First-principles data

SevenNet-0 (machine-learned potential) gives RbF [Pm-3m] a formation energy of -2.55 eV/atom. Experimentally, RbF (Fm-3m) has a formation enthalpy of -558 kJ/mol, or -2.89 eV/atom (298 K, thermochemical tables).
GGA-PBE predicts that GaPb2 [I4/mmm, #139] has a formation energy of 0.04 eV/atom.
GGA-PBE gives tetragonal perovskite NbSrO3 [I4/mcm, #140] (remark: doubtful: it includes the strain energy of another functional's geometry) a formation energy of -2.75 eV/atom.
r2SCAN+rVV10 gives NbGaO4 [I-4m2, #119] (remark: doubtful: it includes the strain energy of another functional's geometry) a formation energy of -2.58 eV/atom.
LAK gives SnLu2SrO6 [R32, #155] (remark: doubtful: it includes the strain energy of another functional's geometry) a formation energy of -3.04 eV/atom.
PET-OMat-S (machine-learned potential) predicts that CuCo [R-3m, #166] has a formation energy of 0.14 eV/atom.
GGA-PBE gives WMo3S8 [Imm2, #44] (remark: doubtful: it includes the strain energy of another functional's geometry) a formation energy of -0.88 eV/atom.
GGA-PBE predicts that ZrHfCo4Si4 [C2/m, #12] (remark: doubtful: it includes the strain energy of another functional's geometry) has a formation energy of -0.76 eV/atom.
r2SCAN+SOC gives Na3InSe2 [Pmmm, #47] (remark: doubtful: it includes the strain energy of another functional's geometry) a formation energy of -0.74 eV/atom.
r²SCAN predicts that NbPb2ScO6 [Pmm2, #25] has a formation energy of -2.55 eV/atom.
PET-MAD-S 1.6 (machine-learned potential) gives Cs2Ag2TiTe4 [P42/mcm] a formation energy of -0.90 eV/atom.
r²SCAN gives Pb5Cd3O8 [Imm2, #44] (remark: doubtful: it includes the strain energy of another functional's geometry) a formation energy of -1.14 eV/atom.
PET-OMAD-S+D3(BJ) (machine-learned potential) predicts that InB7N8 [Cm, #8] has a formation energy of -0.94 eV/atom.
PET-OMat-S (machine-learned potential) predicts that Ga2InSb3 [I-4m2, #119] has a formation energy of -0.12 eV/atom.
RPBE predicts that V2SrBaS6 [P-6m2, #187] (remark: doubtful: it includes the strain energy of another functional's geometry) has a formation energy of -1.40 eV/atom.
PET-OMat-S (machine-learned potential) predicts that Ru7Nb5AlTi [Amm2, #38] has a formation energy of -0.36 eV/atom.
GGA-PBE predicts that TaNbO4 [I-4m2, #119] has a formation energy of -2.55 eV/atom.
rSCAN gives BiSb3Se4Te2 [R3m, #160] (remark: doubtful: it includes the strain energy of another functional's geometry) a formation energy of -0.25 eV/atom.
PBE+D3(BJ) gives SnMg2S3 [Immm, #71] a formation energy of -1.14 eV/atom.
GGA-PBE predicts that Sn6Mn3Fe3Er [P6mm, #183] has a formation energy of -0.10 eV/atom.
GGA-PBEsol gives FeMnW4B4 [P4/m, #83] a formation energy of -0.45 eV/atom.
PET-OMAD-S (machine-learned potential) predicts that HgBe7Se6Te2 [Amm2, #38] has a formation energy of -0.59 eV/atom.
PBE+U predicts that Ga2Mn2Lu2O9 [Pbam, #55] has a formation energy of -2.66 eV/atom.
r²SCAN gives PdMgF4 [Cmmm, #65] (remark: doubtful: it includes the strain energy of another functional's geometry) a formation energy of -2.44 eV/atom.